Simulation summary

| crystal | symmetry | case | theory | remark | result | experimental value |
|---|---|---|---|---|---|---|
| cubic cesium hexafluoroaluminate | - | -0.5% uniaxial strain along [110] | DFT-r2SCAN | - | strain energy 0.033 meV/atom; uniaxial stress (+ tensile, − compressive) -0.104 GPa | - |
| InGaN₂ | Cm | +3.6% shear strain between [100] and [010] | PBE+D3(BJ) | - | directional harmonic mean hole mass ⟨1/mh*⟩⁻¹ 0.144 mₑ; strain energy 3.273 meV/atom; shear stress τ 2.149 GPa | - |
| CoNi2Cu | P4mm | -2% biaxial strain in the (001) plane | DFT-PBE | - | lattice constant a 2.443 Å; length of lattice vector c 7.340 Å; density 9.091 g/cm³; average distance from each atom to its closest neighbor 2.443 Å; min. Co–1NN distance 2.443 Å; largest Co–ligand distance in the first coordination shell 2.574 Å | - |
| Sc₄Al₃Ru | Im3̄m | - | DFT-PBEsol | - | νH 0.254; polycrystalline longitudinal sound velocity 6.549 km s⁻¹; transverse wave speed cT in a polycrystalline solid 3.760 km s⁻¹; θD from elastic constants 474.5 K | - |
| Sc₂GaN₃ | P3̄m1 | - | DFT-PBEsol | - | E_f -1.43 eV atom⁻¹ | - |
| Hf₂ZrTiS₈ | I4̄2m | - | DFT-PBEsol | - | density 5.284 g/cm³; average distance from each atom to its closest neighbor 2.424 Å; lattice constant a 6.101 Å; length of lattice vector c 12.71 Å; average first-shell bond length around the S site 2.482 Å | - |
| NaCaSb | P4/nmm | - | DFT-PBEsol | - | cell volume per atom 33.9 Å3/atom | - |
| TiMo | Cmmm | - | WC | - | E_f -0.10 eV atom⁻¹ | - |
| La₂SSe₂ | P6̄m2 | -0.5% biaxial strain in the (10-10) plane | HSE06@PBE | - | calculated band gap 2.22 eV | - |
| Cr₂Nb₂C₃Si | P3m1 | +1% biaxial strain in the (0001) plane | PET-OMat-S (machine-learned potential) | - | cell volume per atom 11.4 Å3/atom | - |
| Si₃Sb₄ | P6₃/m | - | rVV10 | doubtful: it includes the strain energy of another functional's geometry | E_f 0.44 eV atom⁻¹ | - |
| Ba₂ZrSnO₆ | P4/mmm | -1.2% biaxial strain in the (110) plane | SevenNet-0 (machine-learned potential) | - | strain energy 4.131 meV/atom; mean in-plane stress σ∥ (positive = tensile) -3.747 GPa | - |
| SiSn | P6₃mc | - | SevenNet-l3i5 (machine-learned potential) | - | structural energy difference relative to the R3̄m form -7.60 meV/atom | - |
| zinc-blende GaP | F-43m | -1.2% biaxial strain in the (001) plane | DFT-PBE | - | cell volume per atom 20.5 Å3/atom | unstrained GaP (F-43m): volume = 20.24 Å³/atom (diffraction) |
| AlB₃As₄ | P4̄3m | - | DFT-PBEsol | - | cell volume per atom 15.9 Å3/atom | - |
| Fe3Co2Mn | P-3m1 | +1% biaxial strain in the (0001) plane | MEAM (force field) | - | cell volume per atom 11.9 Å3/atom | - |